DFT results

When L12 Ni$_3$Fe [Pm$\bar{3}$m] is calculated with WC, the net magnetic moment μ is 1.19 Bohr magnetons per atom. In experiments on it, the saturation moment per atom is 1.22 μB (single crystal, 300 K, atomically ordered, volume magnetization).
We ran rev-vdW-DF2 on Bi2 Mn1 Se2 Te2 [R3m] and found that its net magnetic moment μ is 0.71 Bohr magnetons per atom.
We ran PBE on a (11$\bar{2}$0)-oriented surface of Co1 Pd1 [P$\bar{6}$m2] (6.6 Å film) and found that its net magnetic moment μ is 1.11 Bohr magnetons per atom.
When Nb1 O4 V1 [F222] is calculated with SCAN, the net magnetic moment μ is 0.33 Bohr magnetons per atom.
We ran PBEsol on a (0 1 0)-oriented surface of Cd1 Mn1 Te3 Zn1 [Imm2] (4.4 Å film) and found that its net magnetic moment μ is 0.83 Bohr magnetons per atom.
We ran B3LYP on a (1 1 0)-oriented surface of Ca2 Mn1 O8 Ti2 [C2/m] (15.6 Å film) and found that its net magnetic moment μ is 0.23 Bohr magnetons per atom.
When a (1 1 0)-oriented surface of Co1 Fe2 Ni1 [P4/mmm] (6.1 Å film) is calculated with LDA, the net magnetic moment μ is 1.96 Bohr magnetons per atom.
We ran r2SCAN0 on ilmenite nickel titanate [R$\bar{3}$] and found that its net magnetic moment μ is 0.40 Bohr magnetons per atom. In the lab, NiTiO3 (R-3) shows a saturation moment per atom of 0.446 μB (in a saturating field, 1.5 K, pulsed-field magnetisation).
When Co3Si [P63/mmc] is calculated with PBEsol, the net magnetic moment μ is 0.72 Bohr magnetons per atom.
We ran PBE on a (0 0 1)-oriented surface of rocksalt neodymium monoxide (5.0 Å film) and found that its net magnetic moment μ is 1.92 Bohr magnetons per atom.
We ran PBEsol on Cu1 Ni2 [I4/mmm] and found that its net magnetic moment μ is 0.32 Bohr magnetons per atom.
When rocksalt nickel oxide is calculated with LDA (VWN) (remark: not the ground state), the net magnetic moment μ is 0.00 Bohr magnetons per atom.
We ran PBEsol on a sheet of CoNiO4 [P2/m] (1 layer) and found that its net magnetic moment μ is 0.16 Bohr magnetons per atom.
When cobalt [Fm$\bar{3}$m] is calculated with WC, the net magnetic moment μ is 1.58 Bohr magnetons per atom. In the lab, Co (Fm-3m) shows a saturation moment per atom of 1.7 μB (close-packed cubic).
When Co3 Ge2 [P$\bar{6}$m2] is calculated with PBE, the net magnetic moment μ is 0.39 Bohr magnetons per atom.
We ran r2SCAN on GdYGe2 [Amm2] and found that its net magnetic moment μ is 1.85 Bohr magnetons per atom.